{"compound": "Bi2(SeO3)2(SeO4)", "space_group": "#15", "method": "HSE06 hybrid DFT", "calculated minimum direct energy gap [eV]": 5.11, "calculated Eg (with SOC) [eV]": 4.51}
{"compound": "Cs3(CO3)Cl", "space_group": "#167", "method": "HSE06 hybrid DFT", "calculated minimum direct energy gap [eV]": 5.11, "calculated Eg (with SOC) [eV]": 5.11}
{"compound": "CdAl4Sb4S", "space_group": "#160", "method": "HSE06 hybrid DFT", "calculated minimum direct energy gap [eV]": 1.34, "calculated Eg (with SOC) [eV]": 1.12}
{"compound": "Hg3BeTe4", "space_group": "I-42m", "method": "r²SCAN+rVV10", "calculated minimum direct energy gap [eV]": 0.45}
{"compound": "BiAlTeO6", "space_group": "#149", "method": "HSE06 hybrid DFT", "calculated minimum direct energy gap [eV]": 4.08, "calculated Eg (with SOC) [eV]": 3.22, "ρ_calc [g/cm³]": 6.84, "formation energy with respect to competing phases [meV/atom]": -29}
{"compound": "Ag2MgSiTe4", "space_group": "I-4", "method": "HSE06 hybrid DFT", "calculated minimum direct energy gap [eV]": 1.75, "calculated Eg (with SOC) [eV]": 1.53}
{"compound": "CdP2", "space_group": "#33", "method": "HSE06 hybrid DFT", "calculated minimum direct energy gap [eV]": 2.43, "calculated Eg (with SOC) [eV]": 2.11, "measured": "CdP2 (P43212): band gap 2.02 eV (single crystal, 293 K); CdP2 (phase not stated): band gap 2.02 eV"}
{"compound": "GaNbO4", "space_group": "#65", "method": "HSE06 hybrid DFT", "calculated minimum direct energy gap [eV]": 3.08, "calculated Eg (with SOC) [eV]": 3.08}